Within PBEsol+D3(BJ), InAs (indium(III) arsenide) (P4/mmm) (with the lattice vectors of InSb) (remark: doubtful) is found to have a mean Fermi speed of 10.98 10⁵ m/s.
As measured, ZrN (Fm-3m) has a C44 of 138 GPa (295 K, neutron scattering), a Poisson's ratio of 0.25 and a Debye temperature of 515 K (B1, calorimetric, computed per mole of metal atoms, not per mole of all atoms, low-temperature specific heat). rock-salt zirconium mononitride (Fm-3m) was studied in DFT (PBE), where its single-crystal elastic constant C44 equals 120.2 GPa, its ν (Hill average) equals 0.248, its aggregate compressional wave velocity V_P equals 7.921 km/s, its v_t (polycrystal) equals 4.583 km/s and its Debye temperature (elastic) equals 659.4 K.
Within PET-MAD-S 1.6 (machine-learned potential), Si6C5Ge (R3) is found to have a ΔE_f of 0.01 eV per atom.
Experiment gives InSb (F-43m) a highest zone-centre phonon of 179.5 cm⁻¹ (300 K, THz-TDS and far-FTIR reflectivity). Within DFT (r2SCAN), zinc-blende InSb (F-43m) (remark: without LO-TO splitting) is found to have a maximum zone-center phonon frequency (no LO-TO splitting) of 174 cm-1.
As measured, unstrained GaN (hexagonal, P63mc) has a refractive index of 2.4. As measured, unstrained GaN (wurtzite, P63mc) has an electronic permittivity of 5.35 (high-frequency). Within DFT (PBEsol), GaN (gallium(III) nitride) (-1.5% strain applied along the [0001] axis) is found to have a lowest optical phonon frequency at Γ (imaginary shown as negative) of 136.3 cm-1, a direction-averaged optical dielectric constant of 5.800 and an orientationally averaged refractive index in the long-wavelength limit of 2.408.
Within DFT (PBEsol), Al2RhRu3Ti2 (P4/mmm) ((001) biaxial strain, ε = +2%) is found to have a calculated band gap E_g of 0.00 eV.
Within DFT (PBE), SnGeSi4N8 (Pm) (remark: without LO-TO splitting) is found to have a maximum zone-center phonon frequency (no LO-TO splitting) of 1039 cm-1.
When unstrained SrTiO3 (tausonite, cubic perovskite, Pm-3m) is measured, the density is 5.12 g/cm³. SrTiO3 (strontium titanium oxide) (Amm2) ((010) biaxial strain, ε = -1%) was studied in DFT (PBE), where its unit cell dimension a equals 3.891 Å, its unit-cell parameter b equals 5.621 Å, its lattice parameter c equals 5.555 Å, its theoretical density equals 5.015 g/cm³, its average nearest-neighbor distance equals 2.061 Å and its shortest center-to-vertex distance in the Sr coordination polyhedron equals 2.673 Å.
Within DFT (PBE), Al2GaIn2Sb5 (Imm2) (+4.5% [010]/[100] shear strain) (remark: doubtful: the gap is so narrow that the bands may be crossed or inverted) is found to have a calculated lowest direct bandgap of 0.029 eV.
Within DFT (PBEsol), Li2KBN2 (I4/mmm) (biaxially strained by +1.5% in the (110) plane, cell otherwise fixed) is found to have a calculated lowest direct bandgap of 3.842 eV.
NbTaLi2O6 (R3) ((10-10) biaxial strain, ε = +2.25%) was studied in DFT (r2SCAN), where its calculated lowest direct bandgap equals 4.525 eV.
GaFeLa2O6 (R-3) (with the lattice vectors of La2FeAlO6) was studied in r2SCANh, where its net spin moment equals 0.50 μ_B/atom.
Hf2BiNaO6 (P4mm) was studied in DFT (PBE) (remark: doubtful), where its hole effective mass (harmonic mean over directions) equals 1.880 mₑ.
Ruddlesden–Popper Nb2SrLi2O7 (Cmcm) (biaxially strained by +1.5% in the (001) plane, cell otherwise fixed) was studied in HSE06@PBE, where its calculated band gap E_g equals 3.67 eV.
A nanosheet of MoWTe4 was studied in Stillinger-Weber (force field) (remark: without LO-TO splitting), where its maximum zone-center phonon frequency (no LO-TO splitting) equals 315 cm-1.
Within SevenNet-l3i5 (machine-learned potential), Al3Hf3C5 (P63/mmc) ((10-10) biaxial strain, ε = +2%) is found to have a volume of 12.3 Å^3/atom.